Formula & Symmetry & Case & expt. & Theory & Remark & Result \\
\hline
hafnium orthosilicate (HfSiO4) & I41/amd, no. 141 & +1% biaxial strain parallel to (001) & unstrained HfSiO4 (I41/amd): highest zone-centre phonon 1022 cm⁻¹ (powder, Raman spectroscopy) & r²SCAN & without LO-TO splitting & highest Γ-point phonon frequency 1013 cm-1 \\
W2MoCr & Fm-3m & - & - & PET-OMAD-S (machine-learned potential) & - & Hill shear modulus 103.1 GPa; Young's modulus (Voigt–Reuss–Hill average) 274.8 GPa; elastic constant C11 428.8 GPa; elastic constant C12 196.1 GPa; elastic constant C44 95.07 GPa; polycrystalline Poisson's ratio ν (Hill average) 0.333 \\
YRhAuIn & Pmmm, no. 47 & - & - & MACE-MPA-0 (machine-learned potential) & doubtful: it relaxed to a cell whose proportions differ from the given one's by over 8% & Hill shear modulus 31.11 GPa; Young's modulus (Voigt–Reuss–Hill average) 83.80 GPa; polycrystalline Poisson's ratio ν (Hill average) 0.347; polycrystalline longitudinal sound velocity 3.558 km s⁻¹; polycrystalline transverse sound velocity 1.724 km s⁻¹; Debye temperature from elastic constants 212.6 K \\
La4Zn3Ga & R-3m, no. 166 & - & - & PET-OMAD-S (machine-learned potential) & - & formation energy -0.43 eV atom⁻¹ \\
HfZrRh6 & P4/mmm, no. 123 & - & - & r²SCAN & - & formation energy -0.76 eV atom⁻¹ \\
Zr2N & P42/mnm, no. 136 & - & - & GGA-PBEsol & - & average DOS within approximately ±0.2 eV of the Fermi level 0.506 states/eV per atom; Hill shear modulus 85.38 GPa; Young's modulus (Voigt–Reuss–Hill average) 222.5 GPa; elastic constant C11 244.1 GPa; elastic constant C12 201.2 GPa; elastic constant C13 106.3 GPa \\
Al2NP & Pmn21, no. 31 & +2% biaxial strain parallel to (001) & - & r²SCAN & - & longest N bond length in the first coordination shell 2.049 Å; out-of-plane strain normal to (001) -1.115 % \\
titanium ditelluride (TiTe2) & R-3m, no. 166 & - & TiTe2 (P-3m1): volume 26.76 Å³/atom (diffraction) & HSE06+D3(BJ) & - & V/N 25.4 A^3/atom \\
Pb5SSe4 & R3m, no. 160 & - & - & GGA-PBEsol & - & formation energy -0.32 eV atom⁻¹ \\
W6PbGe2P3 & Cmm2, no. 35 & - & - & GGA-PBEsol & - & calculated bandgap energy 0.00 eV \\
BaMgCu2V2O8 & P-3, no. 147 & - & - & HSE06 & - & calculated bandgap energy 3.47 eV \\
In2MnMgF6 & Fm-3m, no. 225 & - & - & HSE06 & - & calculated bandgap energy 3.85 eV \\
lanthanum sulfide chloride (LaSCl) & Pnma, no. 62 & - & - & evGW0@r2SCAN & - & calculated bandgap energy 3.54 eV \\
anhydrous copper nitroprusside (FeCuC5N6O) & - & +2.4% (001) biaxial strain, out-of-plane dimension fixed & - & r2SCAN+rVV10 & - & magnetic moment 0.07 μB/atom \\
Cd3In2GaSb3S3 & Cm, no. 8 & - & - & HSE06 & - & calculated bandgap energy 0.45 eV \\
Sc5BN6 & P2/m, no. 10 & - & - & MACE-MPA-0 (machine-learned potential) & - & minimum optical phonon frequency ω_min at the Γ point (imaginary modes negative) -666.3 cm-1 \\
BeZn3S2Se2 & Cmm2, no. 35 & +0.5% biaxial strain parallel to (001) & - & GGA-PBEsol & - & minimum optical phonon frequency ω_min at the Γ point (imaginary modes negative) 78.59 cm-1; mean high-frequency relative permittivity 6.460; directionally averaged long-wavelength refractive index 2.542 \\
LaCo2BGe & I4mm, no. 107 & - & - & MACE-MPA-0 (machine-learned potential) & without LO-TO splitting & highest Γ-point phonon frequency 467 cm-1 \\
TaTi2Mo5 & I4/mmm, no. 139 & - & - & PET-OMAD-S (machine-learned potential) & - & Hill shear modulus 46.02 GPa; Young's modulus (Voigt–Reuss–Hill average) 128.0 GPa; elastic constant C11 255.3 GPa; elastic constant C12 185.2 GPa; elastic constant C13 146.0 GPa; elastic constant C33 284.0 GPa \\
GaAlB2N4 & Amm2, no. 38 & -2.25% biaxial strain parallel to (001) & - & DD-r2SCANH & - & calculated lowest direct band-gap energy E_dir 5.353 eV \\
RuAl5 & I4/mcm & on the lattice of CoAl5 & - & TM & - & average DOS within approximately ±0.4 eV of the Fermi level 0.414 states/eV per atom \\
PtAg3 & Pm-3m, no. 221 & - & - & LDA & - & average Fermi velocity 8.105 10⁵ m/s \\
Co3Rh & Pm-3m, no. 221 & in the unit cell of Ir3Rh & - & LDA & - & average DOS within approximately ±0.2 eV of the Fermi level 1.543 states/eV per atom; average Fermi velocity 2.728 10⁵ m/s; degree of spin polarisation around E_F -65.21 %; maximum atom-resolved spin moment 1.922 Bohr magnetons \\
Pd2P & Fm-3m, no. 225 & - & - & GGA-PBEsol & - & Debye temperature from elastic constants 291.9 K \\
HfNi6Al & P4/mmm, no. 123 & - & - & r²SCAN & - & mass per unit volume 9.848 g cm⁻³; nearest-neighbor distance averaged over all atoms 2.498 Å; cell parameter a 3.648 Å; c-axis length 7.065 Å; ⟨d_NN⟩ (Al site, 12-fold coordination) 2.507 Å \\
MoPt5 & P2/m, no. 10 & - & - & r²SCAN & - & average DOS within approximately ±0.4 eV of the Fermi level 1.014 states/eV per atom; ω_max(Γ) of the simulation cell 190.8 cm-1 \\
In2SbBi & I-42d & - & - & PET-OMAD-S (machine-learned potential) & - & formation energy -0.01 eV atom⁻¹ \\
Cd4Hg2S3Se3 & Cm, no. 8 & - & - & Stillinger-Weber (force field) & - & Debye temperature from elastic constants 246.8 K \\
Sc3GaAlN5 & R3m, no. 160 & +3% axial strain in the [0001] direction & - & PET-OMat-S (machine-learned potential) & - & V/N 13.5 A^3/atom \\
MoVAl6 & P4/mmm & - & - & GGA-PBEsol & - & V/N 14.6 A^3/atom \\
Al2B3N5 & R3m & at 20 GPa & - & HSE06 & - & calculated bandgap energy 3.91 eV \\
V2MoP3 & R32 & - & - & r²SCAN & - & average DOS within approximately ±0.4 eV of the Fermi level 0.493 states/eV per atom; energy of mixing ΔE_mix (reference states: MoP and VP, both in space group P-6m2) -11.19 meV per atom \\